rVV10 run on C18H10Cl2N2O4 (P21/c, No. 14), under an applied pressure of 4.5 GPa finished: atomic volume = 8.7 Å³/atom; vs measured: C18H10Cl2N2O4 (P21/c) at ambient pressure: volume 10.73 Å³/atom (305 K, diffraction)
Stillinger-Weber (force field) run on Zn2SSe (R3m, No. 160), under an applied pressure of 4.5 GPa finished: atomic volume = 20.4 Å³/atom
EAM (force field) run on WAl5 (R32, No. 155) (remark: doubtful: it relaxed to a cell whose proportions differ from the given one's by over 8%) finished: atomic volume = 17.0 Å³/atom
SevenNet-0 (machine-learned potential) run on V3CoGaTe8 (R3m, No. 160) finished: atomic volume = 25.4 Å³/atom
PET-OMAD-S (machine-learned potential) run on In2Ga5P6Sb (R3m, No. 160), (0001) in-plane biaxial strain of +0.75% finished: atomic volume = 23.0 Å³/atom
r²SCAN+rVV10 run on cubic perovskite PbSnO3 finished: atomic volume = 13.5 Å³/atom; vs measured: PbSnO3 (Fd-3m): volume 15.39 Å³/atom (diffraction)
PBEsol+D3(BJ) run on BeHgSiSe4 (I-4, No. 82) finished: atomic volume = 22.0 Å³/atom
r²SCAN run on Cd4Mg3S2Se5 (R3m, No. 160), (11-20) in-plane biaxial strain of +1.2% finished: atomic volume = 21.5 Å³/atom
PBEsol run on Fe2PtNiN (P4/mmm), at 15 GPa finished: atomic volume = 10.3 Å³/atom
HSE06 run on Cs4RbKP2 (P-62m) finished: atomic volume = 43.3 Å³/atom
PET-OMat-S (machine-learned potential) run on La4Sc4Ge4CN (Cmmm, No. 65), under uniaxial strain of +0.8% in the [100] direction finished: atomic volume = 22.9 Å³/atom
PET-OMat-S (machine-learned potential) run on Zr3Sc3Rh4In6 (Amm2, No. 38), under an applied pressure of 8 GPa finished: atomic volume = 18.9 Å³/atom
PBEsol run on Ba6SnO8 (Fm-3m, No. 225) finished: atomic volume = 20.7 Å³/atom
PBEsol run on Mg2LaTaO6 (R-3), at 5 GPa finished: atomic volume = 12.4 Å³/atom
r²SCAN+SOC run on RhPt8 (I4/mmm), -0.75% uniaxial strain along [001] finished: atomic volume = 15.1 Å³/atom
rev-vdW-DF2 run on TeAsBr (P21/m) finished: atomic volume = 29.4 Å³/atom
PBEsol run on AgLiMnAsTe4 (I-4) finished: atomic volume = 29.9 Å³/atom
rev-vdW-DF2 run on alpha-CO, under an applied pressure of 1.5 GPa finished: atomic volume = 17.0 Å³/atom
PBEsol run on Ta2WN3 (P-6) finished: atomic volume = 11.1 Å³/atom
PBEsol run on monoclinic Y2O3 (C2/m), +1.5% biaxial strain in the (010) plane finished: atomic volume = 13.7 Å³/atom; vs measured: unstrained Y2O3 (Ia-3): volume 14.91 Å³/atom (diffraction)
WC run on MgAuB4 (P6/mmm, No. 191) finished: atomic volume = 9.9 Å³/atom
OFR2 run on La3Pd4Hg4 (Immm) finished: atomic volume = 22.7 Å³/atom
PET-OMAD-S+D3(BJ) (machine-learned potential) run on Zr2N2BrI (Pmm2, No. 25) finished: atomic volume = 21.3 Å³/atom
PBEsol run on LiS2 (Pa-3, No. 205) finished: atomic volume = 17.5 Å³/atom